First-principles data

Within GGA-PBEsol, Mn2AlB2 MAB phase (Cmmm) is found to have a lattice constant a of 2.870 Å, a lattice constant b of 10.99 Å and a lattice constant c of 2.798 Å. In the lab, it shows a = 2.921, b = 11.071, c = 2.897 Å (single crystal, 296 K, single-crystal X-ray diffraction, on the paper's own axes).

ordered Mg<sub>0.5</sub>Cd<sub>0.5</sub>O (No. 123) was studied in AM05, where its highest zone-centre vibration of the computed cell equals 488.5 cm⁻¹ and its energy of mixing from CdO and MgO in the Fm-3m structure equals 115.5 meV/atom.

Within r²SCAN+D3(BJ), In substituting for Mg (next to 3 Bi and 3 Sb) in Mg3SbBi (P3m1) (under -0.8% of biaxial strain in the (0001) plane, 1 in 18) is found to have a substitution energy of 1.1 eV.

Within PET-OMat-S+D3(BJ) (machine-learned potential), WMoSe2Te2 (Pmn21) is found to have a formation energy of -0.3 eV/atom.

a Be1 S2 Zn1(11-20) slab (No. 160) (3.6 Å film) was studied in GGA-PBEsol, where its mean distance to the nearest neighbour equals 2.066 Å, its distance between the film's outermost nuclei equals 2.322 Å and its shortest distance between two atoms equals 2.001 Å.

Se substituting for O (site 1 of 8) in ordered Mg<sub>0.5</sub>Zn<sub>0.5</sub>O (No. 8) (1 in 16) was studied in B3LYP, where its calculated widest gap near the Fermi level equals 2.569 eV and its calculated gap between filled and empty levels equals 2.569 eV. As measured, Mg0.5Zn0.5O (alloy) has a band gap of 4.5 eV (film, metastable solid solution).

ordered In<sub>0.25</sub>Ga<sub>0.75</sub>N (No. 8) was studied in PET-OMAD-S+D3(BJ) (machine-learned potential), where its formation energy equals -0.5 eV/atom.

Within MACE-MPA-0 (machine-learned potential), the (11-20) surface of SnGe3 (R3m) (8.4 Å film, hydrogen-capped) is found to have a surface energy relative to the bulk and H2 molecules of 0.321 J/m².

a Ge1 Se1 Sn1 Te1(11-20) slab (No. 160) (6.3 Å film) was studied in r²SCAN+rVV10, where its ionization potential equals 4.6 eV.

Cu substituting for Ru in RuIrCo3 (Cm) (25% Cu) was studied in GGA-PBEsol, where its density of states within about 0.4 eV of the Fermi level equals 1.436 states/eV per atom, its spin polarisation near the Fermi level equals -10.51 %, its net spin moment of the cell equals 11.96 μB and its largest spin moment on one atom equals 1.342 μB.

Cu3 Pt1 (No. 221) was studied in RPBE (remark: doubtful: it includes the strain energy of another functional's geometry), where its formation energy equals -0.1 eV/atom. In the lab, Cu3 Pt1 (Pm-3m) shows a formation enthalpy of -43.19 kJ/mol (powder, direct synthesis calorimetry).

Within LDA, a Sn2 Zr1(010) slab (No. 70) (12.1 Å film) is found to have a work function of 4.6 eV.

Hf1 O8 Pb1 Si2 (No. 35) was studied in SevenNet-l3i5 (machine-learned potential), where its volume equals 11 Å³/atom.

Within GGA-PBE, a Cr1 Si4 W1(100) slab (No. 12) (3.8 Å film) (remark: doubtful) is found to have a work function of 4.4 eV.

a rock-salt ScN(110) slab (No. 225) (9.6 Å film) was studied in RPBE (remark: doubtful: it includes the strain energy of another functional's geometry), where its surface energy equals 2.4 J/m2.

Within GGA-PBEsol, an As1 Li1 Rh2(110) slab (No. 225) (10.3 Å film) is found to have a work function of 4.2 eV.

an α-quartz SiO<sub>2</sub>(0001) slab (No. 152) (5.5 Å film) was studied in HSE06@PBE, where its electron affinity equals 4.4 eV. Experimentally, SiO2 (phase not stated) has an electron affinity of 0.9 eV.

Within r²SCAN, a sheet of SiP (C2/m) (2 layers) is found to have an electron affinity of 4.0 eV.

Within GGA-PBEsol, an Al1 B1 N1 Sb1(11-20) slab (No. 160) (5.1 Å film) is found to have a surface energy of 0.7 J/m2.

Within GGA-PBEsol, a neutral Si vacancy (site 2 of 2) in ordered Ge<sub>0.25</sub>Si<sub>0.75</sub>O<sub>2</sub> (No. 5) (24-atom cell, from the pure elements) is found to have a formation energy of 15.4 eV.

an orthorhombic NiGe(100) slab (10.6 Å film) was studied in GGA-PBE, where its density of states within about 0.2 eV of the Fermi level equals 0.437 states/eV per atom.

Within PBE+D3(BJ), P substituting for S in Nb1 S2 Se2 Sn1 (No. 10) (1 in 8) is found to have a substitution energy of 1.6 eV.

Within r²SCAN+D4, a nanosheet of Bi1 Sb1 Te3 (No. 12) (2 layers) is found to have a calculated smallest direct gap of 0.640 eV.

S substituting for B in TiNbB4 (P6/mmm) (1 in 16) was studied in GGA-PBEsol, where its density of states within about 0.4 eV of the Fermi level equals 0.351 states/eV per atom.

Within LAK, a nanosheet of Al1 Ga5 Se6 (remark: doubtful) is found to have an ionization potential of 6.1 eV.

Within GGA-PBE, the (111) surface of diamond cubic Si (Fd-3m) (6.3 Å film, hydrogen-capped) is found to have an ionization potential of 4.9 eV.

The neutral H interstitial in Mo1 P3 Ta1 W1 (No. 156) (24-atom cell) was studied in optB88-vdW, where its density of states within about 0.4 eV of the Fermi level equals 0.404 states/eV per atom.

A nanosheet of B1 N1 (No. 42) (3 layers) was studied in LAK, where its ionization potential equals 5.9 eV.

Fe5 Ni2 (No. 12) was studied in MACE-MPA-0 (machine-learned potential), where its volume equals 12 Å³/atom.

Within PET-MAD-S 1.6 (machine-learned potential), Al3 As4 Ga2 P1 (No. 119) is found to have a bulk modulus of 68 GPa.

Hf substituting for Y in YSi2 (P6/mmm) (1 in 12) was studied in GGA-PBE, where its density of states within about 0.4 eV of the Fermi level equals 0.514 states/eV per atom.

Within GGA-PBE, a rock-salt SnAs(110) slab (No. 225) (6.1 Å film) (remark: doubtful) is found to have a density of states within about 0.2 eV of the Fermi level of 0.700 states/eV per atom.